GeSSe, neutral S-site vacancy (V(S)) in a sheet, 36-atom cell; DFT (LDA) (remark: doubtful); workfunction 5.29 eV
Cu2NiSn [P21/m], (010) surface, 4.3 Å film; AM05; workfunction 4.45 eV
monoclinic titanium tin selenide (TiSnSe4) [C2/m], two-dimensional structure, 3 layers; PBE+D3(BJ); workfunction 5.70 eV
monoclinic Ni-Cu compound NiCu(110) surface [C2/m], 4.7 Å film; DFT-r2SCAN; workfunction 4.24 eV
cubic lithium palladium antimonide (LiPd2Sb) [Fm-3m], (110) facet, 6.8 Å film; DFT-PBE; workfunction 4.21 eV
orthorhombic CN2Nb3(001) surface [Immm], 9.4 Å film; DFT-PBE; workfunction 3.38 eV
trigonal titanium molybdenum nitride (TiMoN2) [P-3m1], (10-10) facet, 4.9 Å film; DFT (LDA); workfunction 4.63 eV
NbSe2 (niobium(IV) selenide), two-dimensional structure; DFT-PBEsol; workfunction 5.58 eV
WMo3 [Cmmm], (010) surface, 8.9 Å film; DFT-PBEsol; workfunction 4.78 eV
orthorhombic Fe-Co compound Fe2Co(100) surface [Fmmm], 4.2 Å film; DFT-PBEsol; workfunction 3.97 eV
HfSn2Te3S2Se, sheet; DFT-r2SCAN; workfunction 5.63 eV
monoclinic HfS2Se2Sn [Pm], two-dimensional structure, 1 layer; DFT (LDA); workfunction 6.00 eV
Mo (molybdenum), (111) facet, 7.3 Å film; PBEsol+SOC; workfunction 4.17 eV; vs measured: work function = 4.36 eV (bcc, single crystal, (111) face)
tetragonal NbP (niobium monophosphide) [I4_1md], (110) facet, 3.5 Å film; DFT-HSE06; workfunction 4.24 eV
cubic V (vanadium metal) [Im-3m], (110) facet, 16.7 Å film; DFT-r2SCAN; workfunction 4.90 eV; vs measured: V (Im-3m): work function = 4.3 eV
orthorhombic Fe-Co-Ni compound Fe2CoNi(100) surface [Imm2], 3.7 Å film; DFT-r2SCAN; workfunction 4.06 eV
AsBrZn2, Se-for-As substitution (Se(As)) in a sheet, 1 in 9; DFT-PBE (remark: doubtful); workfunction 3.44 eV
theta-TaN [P-6m2], (11-20) surface, 8.8 Å film; DFT-PBE; workfunction 4.10 eV; vs measured: TaN (phase not stated): work function = 4.3 eV (film, approximate, gate metal)
Ba-In compound BaIn4, slab model of the (100) surface, about 7 Å thick, with Li for the outermost In; r2SCAN+rVV10; workfunction 2.88 eV
tetragonal Co-Ag-Al compound CoAgAl2(110) surface [P4/mmm], 8.1 Å film; DFT-PBEsol; workfunction 4.79 eV
CsRb [Pm-3m], (110) surface, 20.3 Å film; DFT-PBEsol; workfunction 2.17 eV
tetragonal BaFe2As2 [I4/mmm], (101) surface, 11.4 Å film; DFT-PBEsol (remark: doubtful); workfunction 4.19 eV; vs measured: BaFe2As2 (122-type iron arsenide, I4/mmm): work function = 1.8 eV ((001) face, photoemission spectroscopy)
tetragonal Rh-Pt-Al compound RhPtAl2(110) surface [P4/mmm], 4.4 Å film; DFT (LDA); workfunction 4.97 eV
hexagonal SSeTi [P6_3mc], two-dimensional structure, 2 layers; PBE+D3(BJ) (remark: doubtful); workfunction 5.49 eV